Computed values

GGA-PBEsol predicts that Pd1 Ru3 in Pm-3m, No. 221 (remark: without LO-TO splitting) has a highest Γ-point phonon frequency of 217 1/cm.
GGA-PBEsol predicts that hexagonal Na3Sb in P63/mmc (+0.8% biaxial strain in the (0001) plane) (remark: without LO-TO splitting) has a highest Γ-point phonon frequency of 198 1/cm.
r²SCAN gives a 2D sheet of boron antimonide (remark: without LO-TO splitting) a highest Γ-point phonon frequency of 736 1/cm.
PBE+D3(BJ) predicts that 1T-titanium(IV) selenide (at 2 GPa) (remark: without LO-TO splitting) has a highest Γ-point phonon frequency of 326 1/cm.
MACE-MPA-0 (machine-learned potential) gives Mg1 Mn2 O5 Sr1 in Pmmm, No. 47 (remark: not the ground state; without LO-TO splitting) a highest Γ-point phonon frequency of 793 1/cm.
LDA predicts that a 2D sheet of boron nitride (+2% biaxial strain in its plane) (remark: without LO-TO splitting) has a highest Γ-point phonon frequency of 1287 1/cm.
GGA-PBE predicts that Cl4 Mg1 Sr1 in R-3m, No. 166 (remark: without LO-TO splitting) has a highest Γ-point phonon frequency of 271 1/cm.
r²SCAN gives As2 Bi1 Mg3 P1 in P-6m2, No. 187 (at 1 GPa) (remark: without LO-TO splitting) a highest Γ-point phonon frequency of 440 1/cm.
r²SCAN gives Ni1 Sn1 Th1 in F-43m, No. 216 (remark: without LO-TO splitting) a highest Γ-point phonon frequency of 153 1/cm.
rigid-ion Morse (force field) predicts that cubic barium zirconium oxide (+3% biaxial strain in the (001) plane) (remark: without LO-TO splitting) has a highest Γ-point phonon frequency of 867 1/cm. As measured, unstrained BaZrO3 (cubic perovskite, Pm-3m) has a highest zone-centre phonon of 520 cm⁻¹ (ceramic, IR spectroscopy).
GGA-PBEsol predicts that Ca3 P1 Sb1 in Pmm2, No. 25 (remark: without LO-TO splitting) has a highest Γ-point phonon frequency of 272 1/cm.
PET-MAD-S 1.6 (machine-learned potential) predicts that a 2D sheet of O6 Re1 W1 (+2.4% biaxial strain in its plane) (remark: without LO-TO splitting) has a highest Γ-point phonon frequency of 1052 1/cm.